{"compound": "Zr3AgZn2", "space_group": "P4/mmm, tetragonal", "method": "TM", "remark": "doubtful: it includes the strain energy of another functional's geometry", "enthalpy of formation [eV per atom]": -0.19}
{"compound": "SrMg3Ge2", "space_group": "Pn-3m, cubic", "method": "PET-OMAD-S (machine-learned potential)", "enthalpy of formation [eV per atom]": -0.21}
{"compound": "ZrV2N", "space_group": "P4/nmm, tetragonal", "method": "PET-MAD-S 1.6 (machine-learned potential)", "enthalpy of formation [eV per atom]": -0.99}
{"compound": "D019 titanium trialuminide", "method": "PBEsol", "enthalpy of formation [eV per atom]": -0.33, "measured": "TiAl3 (I4/mmm): formation enthalpy -147.7 kJ/mol (298 K, direct reaction calorimetry)"}
{"compound": "Mg2MnHgTe4", "space_group": "P3m1, trigonal", "method": "SevenNet-0+D3(BJ) (machine-learned potential)", "remark": "not the ground state", "enthalpy of formation [eV per atom]": -0.44}
{"compound": "Ta5Si", "space_group": "R-3m, rhombohedral", "method": "RPA@PBEsol", "remark": "doubtful: it includes the strain energy of another functional's geometry", "enthalpy of formation [eV per atom]": -0.07, "measured": "Ta5Si (phase not stated): formation enthalpy -135 kJ/mol (298 K)"}
{"compound": "Hf2TiRh", "space_group": "P4/mmm, tetragonal", "method": "r2SCAN-L", "enthalpy of formation [eV per atom]": -0.43}
{"compound": "CaCdPH", "space_group": "R-3m", "method": "r2SCAN", "enthalpy of formation [eV per atom]": -0.71}
{"compound": "LaSO3Cl", "space_group": "P21/m, monoclinic", "method": "PBEsol", "enthalpy of formation [eV per atom]": -2.26}
{"compound": "Ta2SiC", "space_group": "P63/mmc, hexagonal", "method": "r2SCAN", "enthalpy of formation [eV per atom]": -0.59}
{"compound": "In3Sn2", "space_group": "P-3m1", "method": "MACE-MPA-0 (machine-learned potential)", "enthalpy of formation [eV per atom]": 0.04}
{"compound": "NaRb2TlCl6", "space_group": "R-3, rhombohedral", "method": "LDA", "remark": "doubtful: it includes the strain energy of another functional's geometry", "enthalpy of formation [eV per atom]": -1.62}
{"compound": "SrHfF6", "space_group": "Fm-3m, cubic", "system": "started as Fm-3m", "method": "rev-vdW-DF2", "enthalpy of formation [eV per atom]": -3.96}
{"compound": "ZrRuSn", "space_group": "P-62m", "method": "PBEsol", "enthalpy of formation [eV per atom]": -0.58}
{"compound": "RbK2NbO4", "space_group": "I-42m", "method": "PBEsol", "enthalpy of formation [eV per atom]": -2.20}
{"compound": "BaSrWMoO8", "space_group": "I-4, tetragonal", "method": "r2SCAN", "enthalpy of formation [eV per atom]": -2.82}
{"compound": "Ca4H6BrCl", "space_group": "C2/m, monoclinic", "method": "r2SCAN+D3(BJ)", "enthalpy of formation [eV per atom]": -1.21}
{"compound": "RuIrO4", "space_group": "Cmmm, orthorhombic", "method": "mBEEF", "enthalpy of formation [eV per atom]": -1.04}
{"compound": "SrHfPd2", "space_group": "P4/mmm, tetragonal", "method": "OFR2", "enthalpy of formation [eV per atom]": -0.60}
{"compound": "RbBeCl3", "space_group": "Cmc21, orthorhombic", "method": "r2SCAN+D3(BJ)", "remark": "doubtful: it includes the strain energy of another functional's geometry", "enthalpy of formation [eV per atom]": -1.97}
{"compound": "Zr4RuAlC2", "space_group": "P-6m2, hexagonal", "method": "PBEsol", "enthalpy of formation [eV per atom]": -0.60}
{"compound": "Ba3NiO4", "space_group": "R-3c, rhombohedral", "method": "PBEsol", "enthalpy of formation [eV per atom]": -2.19}
{"compound": "Ca3BrCl5", "space_group": "Amm2, orthorhombic", "method": "PET-OMat-S (machine-learned potential)", "enthalpy of formation [eV per atom]": -2.44}
{"compound": "ZnRh3", "space_group": "P-6m2, hexagonal", "method": "AM05", "enthalpy of formation [eV per atom]": -0.09}
{"compound": "K2CaGe2S4", "space_group": "C2/m, monoclinic", "method": "SevenNet-0+D3(BJ) (machine-learned potential)", "enthalpy of formation [eV per atom]": -1.18}
{"compound": "W2IrRh", "space_group": "Cmmm", "method": "PBEsol", "enthalpy of formation [eV per atom]": -0.25}
{"compound": "ZnSiAs2", "space_group": "Pna21", "method": "r2SCAN+D3(BJ)", "remark": "doubtful: it includes the strain energy of another functional's geometry", "enthalpy of formation [eV per atom]": -0.26, "measured": "ZnSiAs2 (I-42d): formation enthalpy -92.9 kJ/mol"}
{"compound": "YSc4GaN6", "space_group": "Pmmm, orthorhombic", "method": "PET-OMAD-S+D3(BJ) (machine-learned potential)", "enthalpy of formation [eV per atom]": -1.80}
{"compound": "LaTiPd2Zn", "space_group": "I-4m2, tetragonal", "method": "PBEsol", "enthalpy of formation [eV per atom]": -0.53}
{"compound": "potassium hexafluoropalladate(IV) (K2PdF6)", "space_group": "P-3m1, trigonal", "method": "r2SCAN+D3(BJ)", "enthalpy of formation [eV per atom]": -2.35, "measured": "formation enthalpy -2040 kJ/mol (at 298 K, by solution calorimetry)"}
{"compound": "Ta2GaC", "space_group": "R3m, rhombohedral", "method": "LAK", "remark": "doubtful: it includes the strain energy of another functional's geometry", "enthalpy of formation [eV per atom]": -0.55}
{"compound": "Ru3PtGeSi3", "space_group": "P4mm", "method": "r2SCAN+SOC", "remark": "doubtful: it includes the strain energy of another functional's geometry", "enthalpy of formation [eV per atom]": -0.37}